Within SevenNet-l3i5 (machine-learned potential), LuYAl2O6 in Imm2 is found to have a mean atomic volume of 10.3 Å³/atom.
bismuth-V was studied in r2SCAN+D3(BJ) (remark: doubtful), where its average electron speed at the Fermi level equals 14.19 10⁵ m/s and its ΔE (vs. C2/m phase) equals 130.8 meV atom⁻¹.
Within DFT (PBEsol), LaCuS2 in P2_1/c is found to have an electron effective mass of 0.46 m0.
HfWO5 in Cm (-0.5% biaxial strain in the (100) plane) was studied in DFT (PBEsol) (remark: doubtful), where its harmonic average of the effective mass of holes over crystal directions equals 2.944 m0.
Within PBE+D3(BJ), WMoN2Br2 in P-6m2 (on the lattice of WMoN2Cl2) is found to have an electronic DOS in a window of about ±0.2 eV centered on the Fermi energy of 0.639 states/eV per atom.
ScIn3O6 in R3 (-3% uniaxial strain along [0001]) was studied in MACE-MPA-0 (machine-learned potential), where its mean atomic volume equals 12.7 Å³/atom.
Within DFT (r2SCAN), PtPdSi2 in Pmn2_1 (-4.5% uniaxial strain along [100], other dimensions held) (remark: doubtful) is found to have an energy relative to the unstrained structure of 22.57 meV atom⁻¹.
Within DFT (PBE), CdZnSeTe in R3m (+2.4% biaxial strain in the (10-10) plane) is found to have a lowest Γ-point phonon frequency excluding acoustic modes (imaginary reported as negative) of -103.2 cm-1.
Within SevenNet-0 (machine-learned potential), RuFeAl2 in P4/mmm is found to have a mean atomic volume of 12.9 Å³/atom.
YGa3 in Pm-3m was studied in rev-vdW-DF2, where its bulk elastic modulus equals 70 GPa.
CoPt3GeSi3 in Pm (-1.5% uniaxial strain along [100]) was studied in DFT (PBE), where its electronic DOS in a window of about ±0.2 eV centered on the Fermi energy equals 0.309 states/eV per atom, its energy relative to the unstrained structure equals 1.977 meV atom⁻¹ and its uniaxial tensile stress (negative in compression) equals -2.918 GPa.
Within DFT (PBE), Sc4YN5 in I4/mmm is found to have a bulk elastic modulus of 185 GPa.
ordered In0.5Al1.5O3 in Cm (+0.5% biaxial strain in the (001) plane) was studied in PBE+D3(BJ), where its mean atomic volume equals 10.8 Å³/atom.
silicon dioxide in Pna2_1 was studied in HSE06@PBE, where its calculated Eg equals 7.43 eV. Measurements on SiO2 (hexagonal, P3121) find a band gap of 8.9 eV (direct).
Within HSE06@PBE, GaAl2N3 in Cm (Cm order with 50% unlike pairs) is found to have a calculated direct gap Eg,dir of 4.708 eV. Experiment gives GaAl2N3 (alloy, P63mc) a band gap of 4.87 eV (film, optical transmittance and reflectance).
Within rev-vdW-DF2, Ga2B2N3As in P-6m2 is found to have a harmonic average of the effective mass of holes over crystal directions of 0.183 m0.